Computed values

Formula; Space group; Case; Theory; Atomic volume [Å³/atom]; lab value
Ni5CdP; P4/mmm; -; r²SCAN+rVV10; 12.0; -
rubidium sodium vanadium oxide (RbNa2VO4); I-42m; -; DFT (r2SCAN); 15.6; -
Ag-Ni-Al compound AgNi3Al4; P4/mmm; -; SevenNet-0 (machine-learned potential); 13.1; -
Ti-Co-Cu compound Ti7CoCu8; Pmm2; -; MACE-MPA-0 (machine-learned potential); 14.1; -
barium tantalum oxide (Ba4Ta2O9); P63/m; uniaxial strain ε = -2.4% along [1-100]; DFT (r2SCAN); 17.6; unstrained Ba4Ta2O9 (P63/m): volume 17.83 Å³/atom (diffraction)
Ir4AgCu; Amm2; -1.2% uniaxial strain along [010]; hybrid DFT (HSE06); 14.1; -
Zr-Zn-Al compound Zr2ZnAl; P4/mmm; -; DFT (LDA); 17.7; -
Mo-Rh-Co compound Mo2RhCo; P4/mmm; -; DFT (r2SCAN); 13.6; -
C14H18Br2At2N2; P-1; at 4.5 GPa; r²SCAN+rVV10; 9.8; -
C1 N2 Ti2 W1; I4mm; under 8 GPa pressure; DFT-PBEsol; 9.5; -
C7H8N4S; P21; -; HSE06+D3; 10.2; volume 10.49 Å³/atom (296 K, diffraction)
nickel zinc silicide (Ni9ZnSi2); P4/mmm; -; DFT-PBEsol; 10.5; -
ScAgV2O7; C2; -1.6% uniaxial strain along [100]; DFT-PBEsol; 13.5; -
W-Mo compound W4Mo3; I4/mmm; uniaxial strain ε = +1% along [110]; PET-MAD-S 1.6 (machine-learned potential); 16.0; -
magnesium indium aluminum telluride (MgInAlTe4); I-4; -; PBE0; 34.0; -
L12 TiAl3; Pm-3m; +1.5% biaxial strain in the (001) plane; WC; 15.7; -
Ir-Cu-Zn-Ga compound IrCuZnGa; I-4m2; (001) in-plane biaxial strain of -1.2%; DFT-PBEsol; 13.1; -
carbon ditelluride (CTe2); Pbcn; under 1 GPa pressure; HSE06+D3(BJ); 28.1; -
Ca-In compound Ca2In; Cmcm; under 1.5 GPa pressure; PET-OMat-S (machine-learned potential); 30.6; Ca2In (Pnma) at ambient pressure: volume 32.53 Å³/atom (diffraction)
Ta-Ni compound Ta5Ni; P4/mmm; -; EAM (force field); 16.7; -
NbV2C2; R-3m; -; DFT-PBEsol; 10.9; -
Bi1 Lu2 N1; P4/nmm; under 4 GPa pressure; DFT (r2SCAN); 20.8; -
chromium aluminum gallium boride (Cr6Al2GaB6); C2/m; (100) in-plane biaxial strain of +2%; DFT-PBEsol; 9.6; -
ordered Ga0.4Al0.6N; Imm2; -; hybrid DFT (HSE06); 10.8; -
InAl2P2Sb; Cm; -; PET-OMAD-S (machine-learned potential); 24.5; -
barium strontium zirconium oxide (BaSrZr2O6); I-42m; -; SevenNet-l3i5 (machine-learned potential); 14.9; -
cubic TiLaO3; Pm-3m; -; PET-OMat-S (machine-learned potential); 12.4; volume 12.05 Å³/atom (diffraction)
C7H5Br2NO2; P-1; -; HSE06+D3(BJ); 12.3; volume 12.35 Å³/atom (293 K, diffraction)
Cd1 Mg2 S1 Se2; Imm2; -; DFT (r2SCAN); 25.8; -
C1 In1 S1 Sc1; P2/m; uniaxial strain ε = +0.5% along [001]; DFT-PBEsol; 15.7; -
paramelaconite (Cu4O3); -; (110) in-plane biaxial strain of -2.4%; DFT (r2SCAN); 11.8; unstrained Cu4O3 (I41/amd): volume 12.09 Å³/atom (diffraction)
lanthanum zirconium nitride (LaZrN2); P4/mmm; -; DFT (r2SCAN); 15.2; -